Calculated properties

According to DFT-LDA, wurtzite aluminum nitride ((0001)-plane biaxial strain: +2%) has a m_e* of 0.31 m₀.
At the optB86b-vdW level, α-B (R-3m) (-3% biaxial strain in the (0001) plane, other dimensions held) (remark: doubtful) shows a m_e* of 1.02 m₀. In experiments on unstrained B (β-rhombohedral, R-3m), the electron mass is 4.5 m_e.
At the GGA-PBE level, ScInN2 (P4/mmm, #123) (superlattice with a 1 + 1 repeat) shows a m_e* of 0.12 m₀.
According to GLLB-SC, HgZn2S3 (I-4m2) has a m_e* of 0.16 m₀.
At the MS2 level, rock-salt MgS (Fm-3m) shows a m_e* of 0.35 m₀.
According to r²SCAN, α-quartz beryllium fluoride (P3121, #152) has a m_e* of 0.65 m₀.
At the vdW-DF2 level, K2NiF4-type Cs2CdCl4 (I4/mmm) shows a m_e* of 0.50 m₀.
At the r²SCAN level, matlockite-type CaFCl ((001)-plane biaxial strain: +1.5%) shows a m_e* of 0.65 m₀.
According to r²SCAN, antiperovskite Ca3NSb has a m_e* of 0.21 m₀.
According to r²SCAN, AlScIn2N4 (R-3m) has a m_e* of 0.56 m₀.
At the vdW-DF-cx level, GeSiC2 (P-4m2, #115) (uniaxial [001] strain of +1%, laterally clamped) shows a m_e* of 0.31 m₀.
According to GGA-PBEsol, BeZnS2 (P3m1, #156) (+2% strain applied along the [0001] axis) has a m_e* of 0.49 m₀.
According to r²SCAN, CuAu-I GaAlAs2 has a m_e* of 0.16 m₀.
According to r²SCAN, rocksalt magnesium oxide ([001]–[110] shear strain: +4.5%) has a m_e* of 0.37 m₀.
According to GGA-PBEsol, B1 cesium hydride has a m_e* of 0.43 m₀.
According to LDA (VWN), half-Heusler VCoSn has a m_e* of 0.39 m₀.
According to PBE+D4, Bi2O2Se (bismuth oxyselenide) (I4/mmm, #139) (under biaxial strain of +2.25% in the (001) plane, other dimensions fixed) (remark: doubtful: the gap is so narrow that the bands may be inverted) has a m_e* of 0.14 m₀. In experiments on unstrained Bi2O2Se (I4/mmm), the electron mass is 0.37 m_e (along c).
At the GGA-PBEsol level, BaMg2Sb2 (P-3m1) (at 1.5 GPa) shows a m_e* of 0.31 m₀.
At the rSCAN level, B1 rubidium fluoride shows a m_e* of 0.47 m₀.
According to r²SCAN, Ca2ZnAs2 (I4/mmm, #139) has a m_e* of 0.69 m₀.
At the GGA-PBE level, diamond (carbon) shows a m_e* of 0.40 m₀. As measured, it has an electron mass of 0.386 m_e (diamond, single crystal, conductivity, time-resolved cyclotron resonance).
According to PW91, T2-MgAl2C2 (P-3m1) (at 2 GPa) has a m_e* of 0.36 m₀.
At the GFN1-xTB (tight binding) level, c-boron arsenide ((001)-plane biaxial strain: +3%) shows a m_e* of 0.39 m₀.
At the GGA-PBEsol level, zinc-blende BP (F-43m) (at 10 GPa) shows a m_e* of 0.31 m₀. In experiments on BP (zincblende, F-43m) at ambient pressure, the electron mass is 0.67 m_e (300 K).
According to r²SCAN+rVV10, HAlO2 (Pmn21) (+3% biaxial strain in the (001) plane) has a m_e* of 0.39 m₀.
At the PBE+D3 level, GaAlN2 (P3m1, #156) ((11-20)-plane biaxial strain: -1%) shows a m_e* of 0.24 m₀.
According to r²SCAN+D3(BJ), MgLi2O2 (P-3m1, #164) has a m_e* of 0.54 m₀.
According to PBE+D3, MgGeN2 (magnesium germanium nitride) (P3m1, #156) ((0001)-plane biaxial strain: -3%) has a m_e* of 0.15 m₀.
According to PBEsol+D3, GaBP2 (P3m1, #156) (remark: doubtful: the gap is so narrow that the bands may be inverted) has a m_e* of 0.32 m₀.
At the vdW-DF2 level, tetragonal PTO (P4mm, #99) (remark: doubtful) shows a m_e* of 0.84 m₀.
According to DFT-LDA, Cu3Al2GaO6 (C2/m, #12) has a m_e* of 0.66 m₀.
According to GGA-PBE, ScGaN2 (P3m1, #156) has a m_e* of 0.22 m₀.